DFT results

compound; space group; system; functional; remark; calculated bandgap energy [eV]; experiment
GeTe2; P21/c; -; HSE06+D3(BJ); -; 0.58; GeTe2 (phase not stated): optical gap 0.82 eV (film, annealed at 100 °C, partly crystallised, Tauc plot)
Ni5Sn; Cmmm; +3% biaxial strain in the (001) plane; WC; -; 0.00; -
Ag2AsOF5; Imm2; -2% biaxial strain in the (001) plane; DD-RSH-CAM; -; 6.44; -
InGaAlTe3; Cm; +2.4% biaxial strain in the (001) plane, other dimensions held; r2SCAN+D3(BJ); -; 1.35; -
Y5N3O3; Pmm2; -; evGW0@r2SCAN; -; 3.37; -
ScTa6Nb2; P-3m1; -; HSE06; -; 0.00; -
Ca2GeO4; Ama2; -; DD-RSH-CAM; -; 6.90; -
ZrTaSiGe; Pmmm; -; revTPSS; -; 0.00; -
MoO3; Cc; -; PBEsol; doubtful: two programs disagree under PBEsol; 1.95; MoO3 (Pnma): band gap 2.8 eV (powder, diffuse reflectance)
Hg2Cd4S3Se3; P3m1; at 3 GPa; optB86b-vdW; doubtful: the gap is so narrow that the bands may be crossed or inverted; 0.04; -
Fe3TlGe2; P6/mmm; -; PBEsol; not the ground state; 0.00; -
ZrPtS4; P2/m; -; GW (G0W0 from PBE); -; 1.43; -
HfTi2VN4; Cm; -; r2SCAN; -; 0.00; -
GaAl4B3N8; P3m1; -; rev-vdW-DF2; -; 0.83; -
PbMgSeTe; P2/m; -; PBEsol; -; 0.17; -
Y2PbC; P63/mmc; -; HISS; -; 0.00; -
HfTiVSe6; Cm; +1.5% uniaxial strain along [010]; PBEsol+DMFT; -; 0.00; -
ScTa2Ga4; I4/mmm; -0.75% biaxial strain in the (001) plane; HSE06; -; 0.00; -
ScGaAl2O6; P-3m1; -3% uniaxial strain along [0001]; PBE0; -; 5.94; -
Cd6S2SeTe3; Cm; +1% biaxial strain in the (001) plane; HSE06; -; 1.28; -
C10H8N2S2; P21/c; -; LC-ωPBE; -; 8.59; -
KAg2TlSe2; P-3m1; -; HSE06; -; 0.88; -
YAgSe2; C2/m; +3% biaxial strain in the (100) plane; HSE06; -; 2.70; -
Nb2MnPd9; P4/mmm; -; PBEsol; -; 0.00; -
CSi3; P-4m2; -; HSE06; -; 0.63; -
La3CuO6; P2/m; -; HSE06; -; 2.14; -
anatase TiO2; I41/amd; +2% biaxial strain in the (001) plane, other dimensions held; PBEsol+U; -; 2.34; unstrained TiO2 (anatase, I41/amd): band gap 3.2 eV
scheelite-type YVO4; I41/a; -1.5% uniaxial strain along [001]; DD-RSH-CAM; -; 5.78; unstrained YVO4 (I41/amd): band gap 3.7 eV (host lattice of activated phosphor)
cubic Laves phase LaAl2; -; -; mBEEF; -; 0.00; band gap 0 eV (a metal, no gap)
Bi3SbO2S4; Cm; at 6 GPa; TASK; -; 1.65; -
Sr3PbSn2O9; P-3m1; -; M06-SX; -; 2.63; -
InBiNb2O8; I-4; -; HSE06; -; 2.91; -